Simulation summary

Calculations on strontium cadmium hafnium oxide (SrCdHf2O6) [P42/nmc] with r2SCAN yield a B0 of 184 GPa.
With r2SCAN+rVV10, we obtain for Hg2CdTe2S [Cmc21] a B0 of 48 GPa.
With r2SCAN, we obtain for Ni3CrTh8Si2O14 [Amm2] a B0 of 176 GPa.
With r2SCAN, we obtain for lead magnesium oxide (PbMg2O4) [R3m] a B0 of 136 GPa.
With r2SCAN, we obtain for Mn3Ir25 [R3] a B0 of 332 GPa.
Calculations on intermetallic LaPdCu2 [Pmma] with r2SCAN+rVV10 yield a B0 of 100 GPa.
With r2SCAN, we obtain for palladium selenide (Pd13Se2) [P-1] a B0 of 139 GPa.
With r2SCAN, we obtain for vanadium molybdenum nitride (V6Mo13N20) [P-3] a B0 of 352 GPa.
Calculations on TiCrIr2 [I4/mmm] with r2SCAN yield a B0 of 241 GPa.
Calculations on Si2O3S [P21] with r2SCAN+rVV10 yield a B0 of 27 GPa.
Calculations on manganese hafnium sulfide (MnHf2S4) [Fd-3m] with r2SCAN yield a B0 of 91 GPa.
Calculations on Bi2O3 (bismuth sesquioxide) [P31c] with PBEsol yield a B0 of 46 GPa. As measured, it has a bulk modulus of 32.8 GPa (equation of state from high-pressure diffraction).
With r2SCAN+rVV10, we obtain for CuSbTe2 (copper antimony ditelluride) [R-3m] a B0 of 65 GPa.
With r2SCAN, we obtain for CsRbO [R-3m] a B0 of 9 GPa.
Calculations on rubidium titanium telluride (Rb6Ti7Te14) [P-3] with r2SCAN yield a B0 of 30 GPa.
With r2SCAN, we obtain for niobium oxide (Nb4O5) [Cmmm] a B0 of 229 GPa.
With r2SCAN, we obtain for hafnium manganese boride (Hf8MnB18) [R-3m] a B0 of 246 GPa.
Calculations on Zn3AsON3 [Cm] with r2SCAN yield a B0 of 157 GPa.
Calculations on potassium copper sulfide (KCuS) [P63/mmc] with r2SCAN+rVV10 yield a B0 of 50 GPa.
With r2SCAN, we obtain for Cr6Co3NiSi2C2 [R-3m] a B0 of 226 GPa.
With r2SCAN, we obtain for molybdenum beryllium boride (Mo3Be4B4) [I4/mmm] a B0 of 245 GPa.
Calculations on Lu2Ta3ReRu8OsSn5 [Pmm2] with r2SCAN yield a B0 of 209 GPa.
With r2SCAN+U, we obtain for strontium vanadium oxide (Sr2VO4) [I4/mmm] a B0 of 135 GPa.
With r2SCAN+U, we obtain for iron indium oxide (Fe4In2O9) [R-3c] a B0 of 189 GPa.
With r2SCAN, we obtain for Ca2Y2MnFeZr2O12 [Cc] a B0 of 164 GPa.
Calculations on RhSF [P63mc] with r2SCAN yield a B0 of 39 GPa.
Calculations on zirconium vanadium oxide (ZrV2O5) [C2/c] with r2SCAN+U yield a B0 of 196 GPa.
Calculations on NaBiReTcO6 [R3] with r2SCAN yield a B0 of 146 GPa.
With r2SCAN, we obtain for potassium molybdenum chromium hydride (K3MoCr2H12) [C2/m] a B0 of 27 GPa.
With r2SCAN+rVV10, we obtain for TlAsTe2 [R-3m] a B0 of 39 GPa.
With r2SCAN, we obtain for Zr2(CN2)N2 [Immm] a B0 of 136 GPa.
Calculations on intermetallic TiTa2Co9 [P4/mmm] with r2SCAN yield a B0 of 234 GPa.